Calculated properties

ZnCd₅O₆ (space group P31m) | HSE03 | computed band gap 1.0 eV [experiment: ZnCd5O6 (alloy, Fm-3m): optical gap = 2.88 eV (film, optical absorption)]
Si₃Ge (space group Imm2), neutral germanium self-interstitial, 32-atom cell, Si-rich growth conditions | AM05 (remark: doubtful: it includes the strain energy of another functional's geometry) | formation energy 2.3 eV
Mo₄SSe₇ (space group P3m1), neutral molybdenum vacancy defect (site 2 of 4), 36-atom supercell, referenced to the pure elements | PBE+D3(BJ) | formation energy 5.4 eV
VW₃(010) (space group Cmmm), 4.4 Å thin film | DFT-LDA (remark: doubtful: it includes the strain energy of another functional's geometry) | specific surface energy 3.7 J/m^2
ScInGa₂O₆ (space group R3) | SevenNet-0 (machine-learned potential) | E_f -2.2 eV per atom
Li₃TlTe₃ (space group Pm3̄m), cadmium on the thallium site, 1/4 substitution | r2SCAN meta-GGA | lattice constant a 5.968 angstrom | mean distance between the dopant and its 6 nearest neighbours 2.933 angstrom | relative variation of the volume per atom -1.491 %
4H-SnS₂ (space group P6₃mc), atomically thin sheet, 1L | PBEsol+D3 | valence band maximum below the vacuum level 7.1 eV [experiment: SnS2 (P-3m1): ionisation energy = 6.44 eV (single crystal, 300 K, slight surface contamination, possible band bending, XPS)]
MgCdS₂ (space group R3̄m) | PW91 | computed width of the largest electronic gap close to E_F 1.384 eV | computed HOMO-LUMO energy gap ΔE_HL 1.384 eV
PtSnMoSe₆ (space group R3), atomically thin sheet, 2-layer | r2SCAN+rVV10 (remark: doubtful: the cells may differ in a second way, such as a distortion that only some of them made, so their differences needn't come from the stated change) | hole effective mass (harmonic mean over directions) 1.096 mₑ
InSnO3I (space group Pmmm) | GGA-PBEsol | atomic volume 17 Å³ per atom
RuCoGa₂ (space group P4/mmm) | MACE-MPA-0 (machine-learned potential) | atomic volume 13 Å³ per atom
PaSb₂ (space group P4/nmm) | GGA-PBEsol | compression modulus 92 GPa
Sn₃GeS₆Se₂ (space group P1) | GGA-PBEsol | total (electronic + ionic) dielectric constant 10
Zr₄Al₂CS (space group P3̄m1), nitrogen on the carbon site, 1/4 substitution | GGA-PBE | DOS within ~0.4 eV of E_F 0.446 states/eV per atom
hcp Y(101̄0) (space group P6₃/mmc), 15.6 Å thin film | r2SCAN meta-GGA | vacuum work function 3.4 eV [experiment: Y (P63/mmc): work function = 3.1 eV (photoelectric measurement)]
rock-salt PbS(110), 8.3 Å thin film | HSE06 hybrid DFT | valence band maximum below the vacuum level 5.0 eV [experiment: PbS (Fm-3m): ionisation energy = 5 eV (photoemission threshold)]